| formula | space group | functional | volume [Å3/atom] | lab value |
|---|---|---|---|---|
| ordered W0.5Mo0.5Te2 | C2/m | rev-vdW-DF2 | 25.4 | - |
| Sr5P3O12 | P-1 | SevenNet-0 (machine-learned potential) | 13.0 | - |
| MgHgTe2 | R3m | PBEsol | 34.0 | - |
| HfTiO4 | I-4m2 | PET-OMat-S (machine-learned potential) | 12.9 | - |
| rhombohedral graphite (C) | - | LDA | 8.6 | volume = 8.74 Å³/atom (diffraction) |
| Al2As2GaP | P3m1 | PBEsol | 22.0 | - |
| Zr2Co2BiSb | P-4m2 | PBEsol | 18.7 | - |
| AlGa3O6 | Cm | PBE | 10.6 | - |
| S5Se3 | Cm | rev-vdW-DF2 | 22.1 | - |
| MgZnO2 | R3m | r2SCAN+D3(BJ)-ATM | 11.7 | - |
| ordered Hf0.5Zr0.5O2 | P21/c | PBEsol | 12.5 | - |
| Au2GaTl3 | Fmm2 | PBE | 25.0 | - |
| ordered Zr0.5Ti0.5Si2 | Pm | PBEsol | 15.1 | - |
| MnCoNi6 | P4/mmm | PBE | 11.2 | - |
| TiVGeSi3 | C222 | r2SCAN | 13.7 | - |
| GaO6Sr2Ta | I4/m | PBEsol | 12.2 | volume = 12.27 Å³/atom (298 K, diffraction) |